First-principles data

PET-MAD-S 1.6 (machine-learned potential) gives trigonal SnMg7S6Se2 in P3m1 a volume of 24.7 Å³ per atom.
PET-OMat-S (machine-learned potential) gives orthorhombic VSnS3Se in Ima2 ((001) biaxial strain, ε = -1%) a volume of 22.8 Å³ per atom.
AM05 predicts that tetragonal YCo2Si2 in I4/mmm (at p = 10 GPa) has a volume of 13.4 Å³ per atom.
PBEsol+D3(BJ) predicts that orthorhombic Ga3AlPAs3 in Pmm2 (+1.5% strain applied along the [100] axis) has a volume of 21.9 Å³ per atom.
MACE-MPA-0 (machine-learned potential) predicts that tetragonal Ti6CoPt in I4/mmm ((001) biaxial strain, ε = -1%) has a volume of 15.8 Å³ per atom.
DFT (PBEsol) gives rhombohedral MnPtTe in R3m a volume of 20.2 Å³ per atom.
DFT (PBEsol) predicts that monoclinic WTa2Al8 in C2/m (-2% strain applied along the [001] axis) has a volume of 15.4 Å³ per atom.
PET-OMat-S (machine-learned potential) gives Fe2Ni7 in P-62m a volume of 11.1 Å³ per atom.
HSE06+D3 gives C6H5ClN2 in P-1 a volume of 11.7 Å³ per atom. In experiments on it, the volume is 12.61 Å³/atom (123 K, diffraction).
DFT (PBEsol) gives In5AlN4Sb2 in Pmm2 a volume of 19.3 Å³ per atom.
DFT-LDA predicts that monoclinic NbTe2 in C2/m (+2.25% strain applied along the [010] axis) has a volume of 25.5 Å³ per atom. Experimentally, unstrained NbTe2 (C2/m) has a volume of 26.20 Å³/atom (diffraction).
DFT-LDA gives monoclinic LiSeAsS in Cm ((100) biaxial strain, ε = +1%) a volume of 19.2 Å³ per atom.